First-principles data

ZrHf3S7Se (P3m1, no. 156), neutral S vacancy (site 4 of 7), 36 atoms per supercell
functional: revTPSS
calculated max. energy gap near E_F: 0.438 eV
calculated E_gap (HOMO-LUMO): 0.000 eV

Zn5Cu4Ag (P4/mmm, no. 123)
functional: r²SCAN
DOS within ~0.2 eV of E_F: 0.246 states/eV per atom

(100) Ga2Ca2Sr surface (I4/mmm, no. 139), thickness t = 14.5 Å
functional: HSEsol
calculated band gap: 0.00 eV

(11-20) beta-Nb2C surface, thickness t = 10.8 Å
functional: HISS
DOS within ~0.2 eV of E_F: 0.408 states/eV per atom

ZrHfCS (P-6m2, no. 187), C-site Ge, sublattice concentration 1/8
functional: PET-MAD-S 1.6 (machine-learned potential)
ΔE_sub: 2.73 eV

Ba3In2Bi4 (C2/m)
functional: HSE06
DOS within ~0.4 eV of E_F: 0.172 states/eV per atom

Ga4Ni6WMo (I4/mmm, no. 139)
functional: TM
remark: doubtful: it includes the strain energy of another functional's geometry
E_f: -0.30 eV per atom

Hf2Ge (I4/mcm, no. 140)
functional: rev-vdW-DF2
DOS within ~0.4 eV of E_F: 0.432 states/eV per atom

Ca2Pd4InSb3 (P-4m2), neutral In-on-Sb antisite (4-fold site), 30-atom cell, from the pure elements
functional: PBEsol
energy of formation: 0.08 eV

AuIrV5Nb (Pmm2, no. 25)
functional: SOGGA
mean atomic volume: 14.1 Å³/atom

CdCl2-type CoCl2 (R-3m), sheet, 3 layers
functional: r2SCAN+SOC
magnetic moment per atom: 1.00 Bohr magnetons per atom

BaTeI (Immm)
functional: HSE06
a-axis length: 4.904 Å
lattice parameter b: 6.724 Å
lattice parameter c: 16.30 Å
mass per unit volume: 4.841 g/cm3
average nearest-neighbor distance ⟨d_NN⟩: 3.261 Å
min. internuclear distance: 2.771 Å

RbO3 (P2_1/c, no. 14)
functional: EV93
DOS within ~0.4 eV of E_F: 0.643 states/eV per atom

AlBaBO3F2 (P-62c, no. 190), O-site As, sublattice concentration 1/18
functional: r²SCAN
calculated max. energy gap near E_F: 3.058 eV
calculated E_gap (HOMO-LUMO): 1.471 eV
observed: undoped AlBaBO3F2 (P-62c): optical gap = 7.52 eV (UV absorption edge)

Hf8C3N3S2 (P-3m1, no. 164), neutral N vacancy (site 1 of 2), 48-atom cell, μ_i = μ_i(pure element)
functional: r²SCAN
remark: doubtful
energy of formation: 3.49 eV

Zn6HfSc2 (P6/mmm, no. 191), neutral Sc antisite on the Zn site, 27-atom cell, μ_i = μ_i(pure element)
functional: SevenNet-l3i5 (machine-learned potential)
energy of formation: 1.44 eV

Al2MoZr3N2 (P3m1, no. 156)
functional: PBEsol
B_0: 159 GPa

KNaMnH6 (F-43m)
functional: PBEsol
E_f: -0.07 eV per atom

Al4InAs3Sb2 (Cm, no. 8)
functional: r²SCAN
hole effective mass (harmonic mean over directions): 0.211 m0

(001) TlK2Br3 surface (Immm, no. 71), thickness t = 7.0 Å
functional: HSE12
calculated minimum direct energy gap: 4.612 eV

BiMnSe3 (P21/m), (010) surface, 12.7 Å film
functional: r²SCAN
magnetic moment per atom: 0.68 Bohr magnetons per atom

Zr8Sn, (110) film, about 14 Å thick ({100} on the underlying cubic axes)
functional: HSE06
calculated band gap: 0.00 eV

AgMgRbTe2 (I-4m2, no. 119)
functional: SevenNet-0 (machine-learned potential)
lowest zone-center optical phonon frequency (negative if imaginary): 31.91 cm^-1

Cs2CaCd2S4 (C2/m), (010) surface, 6.3 Å film
functional: HSE12
remark: doubtful: the cell's symmetry or starting geometry may have kept it from a lower structure
VBM depth below vacuum: 4.40 eV